First-principles data

HSE06 gives SrTiO3 (space group P4mm) a computed band-gap energy of 3.36 eV. When SrTiO3 (perovskite) is measured, the band gap is 3.2 eV (indirect, approximate).

B3LYP predicts that WMoSSe3 (space group P3m1) (+2% uniaxial strain along [11-20], other dimensions held) has a computed band-gap energy of 1.48 eV.

HSEsol predicts that tetragonal hafnium titanium oxide (HfTiO4) (space group P-4m2, no. 115) has a computed band-gap energy of 3.85 eV. Experiment gives HfTiO4 (orthorhombic, Pbcn) an optical gap of 3.42 eV (nanostructure, nanocrystalline sputtered film, allowed indirect transition, optical transmission).

SCAN predicts that WGeSi (space group Cmcm) (+1.6% uniaxial strain along [100]) has a computed band-gap energy of 0.00 eV.

PBE predicts that orthorhombic zirconium molybdenum silicide (ZrMo3Si8) (space group C222, no. 21) has a computed band-gap energy of 0.00 eV.

PBEsol gives cubic indium fluoride (InF3) (space group Pm-3m, no. 221) a computed band-gap energy of 3.85 eV. In experiments on InF3 (R-3c), the band gap is 8.2 eV.

PBEsol predicts that orthorhombic intermetallic Ru5Rh (space group Pmm2, no. 25) (+4.5% uniaxial strain along [100], other dimensions held) has a computed band-gap energy of 0.00 eV.

HSE06@PBE gives In3AlN4 (space group Pc) a computed band-gap energy of 1.41 eV.

rVV10 gives VMoCl6 (space group P-31m) (-2% biaxial strain in the (10-10) plane) a computed band-gap energy of 0.00 eV.

HSE06@PBE gives monoclinic Ge2O8SiSn (space group C2, no. 5) (-1.5% biaxial strain in the (100) plane) a computed band-gap energy of 4.74 eV.

PBE predicts that monoclinic calcium cadmium zinc oxide (CaCd2ZnO4) (space group Pm, no. 6) (Pm order with 46% unlike pairs) has a computed band-gap energy of 0.71 eV.

rev-vdW-DF2 gives Janus SnSSe (space group P3m1) a computed band-gap energy of 0.51 eV. In experiments on SnSSe (alloy, P-3m1), the band gap is 1.59 eV (nanostructure, diffuse reflectance).

r²SCAN+D4 gives monoclinic CuGaO4Si (space group Cc, no. 9) (+0.5% biaxial strain in the (001) plane) a computed band-gap energy of 0.95 eV.

mBJ predicts that orthorhombic scandium gallium aluminum nitride (Sc3GaAl2N6) (space group Amm2, no. 38) has a computed band-gap energy of 2.61 eV.

PBE0 predicts that orthorhombic copper tantalum sulfide (CuTaS3) (space group Pnma, no. 62) (+2.4% biaxial strain in the (001) plane, other dimensions held) has a computed band-gap energy of 1.98 eV. Experimentally, CuTaS3 (Pnma) has an optical gap of 1.0 eV (roughly, at an unstated temperature, by diffuse reflectance, on a powder).

vdW-DF-C09 predicts that trigonal S3SeTaW (space group P3m1, no. 156) has a computed band-gap energy of 0.00 eV.

optB88-vdW gives tetragonal lanthanum silver tantalum oxide (LaAgTa2O7) (space group I-4m2, no. 119) (-2% uniaxial strain along [110]) a computed band-gap energy of 1.34 eV.

HSE06@PBE gives rhombohedral gallium aluminum oxide (GaAl3O6) (space group R3, no. 146) a computed band-gap energy of 6.66 eV. In experiments on GaAl3O6 (alloy, R-3c), the band gap is 7.88 eV (film, XPS energy-loss onset).

HSE06+D3(BJ) predicts that CdZnO2 (space group Cm) (P1 order with 54% unlike pairs) has a computed band-gap energy of 1.55 eV.

HSEsol gives monoclinic tantalum vanadium sulfide (TaVS5) (space group P2/m, no. 10) a computed band-gap energy of 0.00 eV.

r²SCAN0 predicts that WMoS2Se2 (space group P3m1) (+2% uniaxial strain along [11-20]) has a computed band-gap energy of 1.21 eV. In the lab, WMoS2Se2 (alloy, P63/mmc) shows an optical gap of 1.74 eV (nanostructure, UV-Vis absorbance).

PBE+D4 gives tetragonal gallium indium aluminum nitride (Ga6InAlN8) (space group P-42m, no. 111) (+1% biaxial strain in the (001) plane) a computed band-gap energy of 1.47 eV.

AM05 predicts that rhombohedral indium aluminum nitride (In2Al3N5) (space group R3m, no. 160) has a computed band-gap energy of 1.00 eV.

HSE06 predicts that rhombohedral KLiNbO6Ta (space group R3, no. 146) has a computed band-gap energy of 4.09 eV.

r2SCAN predicts that tetragonal zirconium niobium nitride (ZrNbN2) (space group P4/mmm, no. 123) (+1.5% uniaxial strain along [100]) has a computed band-gap energy of 0.00 eV.

LDA gives trigonal indium gallium arsenide (InGaAs2) (space group P3m1, no. 156) (on the lattice of InGaSb2) a computed band-gap energy of 0.00 eV. In experiments on Ga0.5In0.5As (alloy, F-43m), the band gap is 0.72 eV (polycrystal, 300 K, direct, n = 5e16 to 2.5e18 cm-3, photoconductivity).

rSCAN predicts that graphite (C) (space group P63/mmc, no. 194) (-1.6% biaxial strain in the (0001) plane) has a computed band-gap energy of 0.00 eV. As measured, unstrained C (graphite, P63/mmc) has a band gap of 0.0 eV (0 K).

GW (G0W0 from LDA) gives tetragonal lithium magnesium phosphide (LiMgP) (space group P4/nmm, no. 129) a computed band-gap energy of 2.48 eV. Measurements on LiMgP (F-43m) find a band gap of 2.43 eV (optical).

vdW-DF-cx predicts that hexagonal indium gallium sulfide (InGaS2) (space group P-6m2, no. 187) has a computed band-gap energy of 1.02 eV.

PBEsol predicts that a freestanding sheet of Al6SSe5 (+2% biaxial strain in its plane) has a computed band-gap energy of 1.87 eV.

GLLB-SC gives ZnGaS2Cl (space group P2/m) (at 4.5 GPa) a computed band-gap energy of 1.93 eV.

PW91 gives a freestanding sheet of SSeW (+1.6% biaxial strain in its plane) a computed band-gap energy of 1.39 eV.